Calculated properties

compound & symmetry & system & method & remark & ΔH$_f$ [eV/atom] & experiment \\
\hline
hafnium nitride (HfN) & #194 & relaxed from the NiAs structure type & MACE-MPA-0 (machine-learned potential) & - & -1.4 & HfN (Fm-3m): formation enthalpy = -374 kJ/mol (298 K) \\
Co$_4$NbB$_2$ & #65 & moments aligned ferromagnetically & DFT (PBEsol) & - & -0.4 & - \\
Cs$_2$GeTe$_2$ & #72 & - & PET-OMAD-S+D3(BJ) (machine-learned potential) & - & -0.7 & - \\
SnZrO$_4$ & #25 & - & AM05 & doubtful: it includes the strain energy of another functional's geometry & -2.5 & - \\
ordered PbSe$_{0.5}$S$_{0.5}$ & #123 & - & r2SCAN+rVV10 & - & -0.7 & - \\
Al3BN2P2 & P3m1 & - & SevenNet-l3i5 (machine-learned potential) & - & -0.7 & - \\
Ni$_2$PtTiGe$_2$ & #99 & - & HSE06 hybrid DFT & - & -0.5 & - \\
Nb$_3$TeI$_7$ & #156 & - & r2SCAN+D3(BJ) & - & -0.9 & - \\
Al$_4$CoPt$_2$Ag & #65 & - & DFT-LDA & doubtful: it includes the strain energy of another functional's geometry & -0.6 & - \\
ScTe3 & Cmcm & - & OFR2 & doubtful: it includes the strain energy of another functional's geometry & -0.8 & - \\
EuAgSF & P4/nmm & - & SevenNet-0 (machine-learned potential) & - & -2.0 & - \\
W$_2$HfC$_2$ & #166 & - & MACE-MPA-0 (machine-learned potential) & - & -0.4 & - \\
BiSrPbSbO$_6$ & #216 & - & AM05 & - & -1.5 & - \\
Li$_5$AsO$_5$ & #12 & - & HSE06 hybrid DFT & - & -1.9 & - \\
ordered Mg$_{0.25}$Zn$_{0.75}$S$_{0.5}$Se$_{0.5}$ & #160 & - & HSE06 hybrid DFT & doubtful: it includes the strain energy of another functional's geometry & -1.0 & - \\
V$_4$W$_2$NbTa$_2$ & #12 & - & BLYP & doubtful: it includes the strain energy of another functional's geometry & 0.0 & - \\
ordered TiTa$_{0.5}$Nb$_{0.5}$Co$_6$ & #123 & - & DFT (PBEsol) & - & -0.3 & - \\
MoTa$_8$ & #139 & - & HSE06 hybrid DFT & - & -0.1 & - \\
ZnRuLa & #189 & - & MS2 & doubtful: it includes the strain energy of another functional's geometry & -0.2 & - \\
Al$_4$AgNi$_2$ & #166 & - & r2SCAN meta-GGA & - & -0.2 & - \\
SnHgSTe & #10 & - & AM05 & doubtful: it includes the strain energy of another functional's geometry & -0.3 & - \\
MgZrZn & P4/nmm & - & PET-MAD-S 1.6 (machine-learned potential) & doubtful: it relaxed to a cell whose proportions differ from the given one's by over 8% & -0.1 & - \\
Co$_3$SiGe$_2$ & #164 & - & PET-OMat-S (machine-learned potential) & - & -0.1 & - \\
ordered Mg$_{0.5}$Zn$_{0.5}$LaIn & #67 & - & r2SCAN+SOC & - & -0.4 & - \\